Computed values

* lead bismuth tantalum oxide (Pb$_{2}$BiTaO$_{6}$) (space group C2/m, #12), (100)-plane biaxial strain: -2%: DFT (PBEsol) electron band mass 0.46 m₀
* BaPbO2 (space group P4/mmm): DFT (LDA) electron band mass 0.13 m₀
* TlSeS (space group P2$_{1}$/c, #14), 1.5 GPa: rev-vdW-DF2 electron band mass 0.63 m₀
* C$_{11}$H$_{15}$CuCl$_{2}$N$_{2}$O$_{2}$ (space group P1, #1), 2 GPa: mTASK (remark: doubtful) electron band mass 5.22 m₀
* C$_{6}$H$_{4}$BrPO$_{2}$ (space group P1, #1), 2 GPa: r2SCAN+D3(BJ) electron band mass 1.27 m₀
* Sr2TaNbO7 (space group Amm2): DFT (r2SCAN) electron band mass 0.77 m₀
* hexagonal diamond elemental silicon (space group P6$_{3}$/mmc, #194), +0.75% shear deformation between [11-20] and [0001]: vdW-DF3-opt1 (remark: doubtful) electron band mass 0.27 m₀ [measured: unstrained Si (phase not stated): electron mass 0.19 m_e (light electrons (smaller of two masses))]
* silyl chloride (space group Cmc2$_{1}$, #36): HSE06+D3 electron band mass 0.71 m₀
* GaSF (space group P3m1, #156), 0.5 GPa: rVV10 electron band mass 0.26 m₀
* α-Ga2O3 (space group R-3c), +2.4% biaxial strain in the (10-10) plane, other dimensions held: DFT (r2SCAN) electron band mass 0.23 m₀ [measured: Ga2O3 (alpha (corundum, rhombohedral), R-3c): electron mass 0.316 m_e (film, along c, infrared ellipsometry)]
* NaNbTe2 (space group P-6m2, No. 187): DFT (PBEsol) electron band mass 0.43 m₀
* SnPt2Se6 (space group C2/m), -1% uniaxial strain along [010]: rev-vdW-DF2 electron band mass 0.37 m₀
* thallium zinc fluoride (Tl$_{2}$ZnF$_{4}$) (space group I4/mmm, #139): DFT (LDA) electron band mass 0.43 m₀
* Mg$_{5}$Cd$_{2}$S$_{4}$Se$_{3}$ (space group R3m, #160): DFT (r2SCAN) electron band mass 0.22 m₀
* AgHgSI (space group Pmma): LMBJ electron band mass 0.37 m₀
* ordered In$_{0.125}$Ga$_{0.625}$Al$_{0.25}$As (space group C2, #5), 4.5 GPa: GLLB-SC electron band mass 0.11 m₀
* C$_{12}$H$_{14}$Cl$_{2}$N$_{2}$O$_{8}$ (space group P-1, #2): mBJ (remark: doubtful) electron band mass 2.30 m₀
* Al$_{6}$As$_{5}$Sb (space group P3m1, #156): DFT (PBEsol) electron band mass 0.32 m₀
* Ba$_{2}$NaO$_{6}$At (space group Fm-3m, #225): DFT (r2SCAN) electron band mass 0.48 m₀
* ordered Ba$_{1.5}$Sr$_{0.5}$GeO$_{4}$ (space group Amm2, #38): DFT (r2SCAN) electron band mass 0.43 m₀
* BaGe$_{2}$Te$_{3}$ (space group P-3m1, #164), at the lattice parameters of BaSn$_{2}$Te$_{3}$: hybrid DFT (HSE06) electron band mass 0.23 m₀
* Ga$_{6}$InP$_{5}$As$_{2}$ (space group R3m, #160): vdW-DF-C09 electron band mass 0.09 m₀
* TaLuN$_{2}$O (space group P4mm, #99), 10 GPa: DFT (PBEsol) electron band mass 0.20 m₀
* Ga$_{2}$STe$_{2}$ (space group Imm2, #44): OFR2 electron band mass 0.31 m₀
* Al$_{4}$NP$_{2}$As (space group Pmm2, #25): DFT (LDA) (remark: doubtful) electron band mass 0.27 m₀
* α-cristobalite GeO2 (space group P41212): M11-L electron band mass 0.47 m₀
* rubidium scandium telluride (RbScTe$_{2}$) (space group P6$_{3}$/mmc, #194): DFT (r2SCAN) electron band mass 0.68 m₀
* ordered Mg$_{0.8}$Zn$_{0.2}$Se$_{0.2}$Te$_{0.8}$ (space group I-4m2, #119): DFT (r2SCAN) electron band mass 0.20 m₀
* FeN$_{3}$O$_{3}$Br (space group P6$_{3}$mc, #186), 3 GPa: HSE06+D3 (remark: doubtful) electron band mass 4.57 m₀
* La$_{3}$NOS$_{2}$ (space group C2/m, #12): DFT (r2SCAN) electron band mass 1.02 m₀
* bismuth aluminum chloride (BiAlCl$_{6}$) (space group R-3, #148): TASK electron band mass 1.11 m₀
* CdPb$_{4}$S$_{2}$Se$_{3}$ (space group R-3m, #166): optB88-vdW electron band mass 0.14 m₀